Crystal & Symmetry & lab value & Method & Formation energy per atom [eV per atom] \\
\hline
SrMg$_2$UN$_4$ & Fmm2 & - & r²SCAN & -1.1 \\
cadmium metagermanate ilmenite & R$\bar{3}$ & - & optB86b-vdW & -1.6 \\
Na$_2$Mn$_3$O$_7$ & P$\bar{1}$ & - & r²SCAN & -2.1 \\
SrCa$_3$Hf$_4$O$_{12}$ & Pm & - & r2SCANh & -3.7 \\
chalcostibite CuSbS2 & Pnma & formation enthalpy = -0.329 eV per atom (at 298 K, by electromotive force measurements) & r2SCAN+rVV10 & -0.3 \\
DyLu$_2$Co$_9$ & R$\bar{3}$m & - & GGA-PBEsol & -0.2 \\
NaInGeSe$_4$ & I$\bar{4}$ & - & r2SCAN+rVV10 & -0.7 \\
CaNi3Zn2 & Cmmm & - & r2SCAN+rVV10 & -0.2 \\
nitratine (nitrate of soda) & R$\bar{3}$c & formation enthalpy = -466.5 kJ/mol, or -0.967 eV/atom (298 K) & HSE & -0.9 \\
Sc$_3$P$_2$Te & Immm & - & r²SCAN & -1.6 \\
Ti$_2$V$_2$O$_7$ & P$\bar{1}$ & - & r²SCAN & -3.0 \\
Zr$_2$Ni$_2$In & P4/mbm & - & r²SCAN & -0.5 \\
magnesium hafnate & R$\bar{3}$ & - & r2SCAN+rVV10 & -3.5 \\
orthorhombic YMnO3 & Pnma & - & r²SCAN & -3.0 \\
Ag$_3$PTe$_4$ & Pmn2$_1$ & - & r2SCAN+rVV10 & 0.0 \\
Nd$_3$W$_2$N$_6$ & I4/mmm & - & r²SCAN & -1.2 \\
Hf$_4$CN & I4$_1$md & - & r²SCAN & -1.0 \\
Zn$_2$Si$_2$AsP$_3$ & C2 & - & r²SCAN & -0.4 \\
Na$_4$SnO$_3$ & Cc & - & HSEsol & -1.4 \\
SrCd2O3 & Immm & - & r²SCAN & -1.8 \\
SrBiS$_2$F & P4/nmm & - & r2SCAN+rVV10 & -2.0 \\
Hf$_4$N$_3$ & R3m & - & r²SCAN & -1.6 \\
Cu$_8$As & I4/mmm & - & r²SCAN & 0.0 \\
Sr$_2$OTe & P4/nmm & - & r²SCAN & -2.5 \\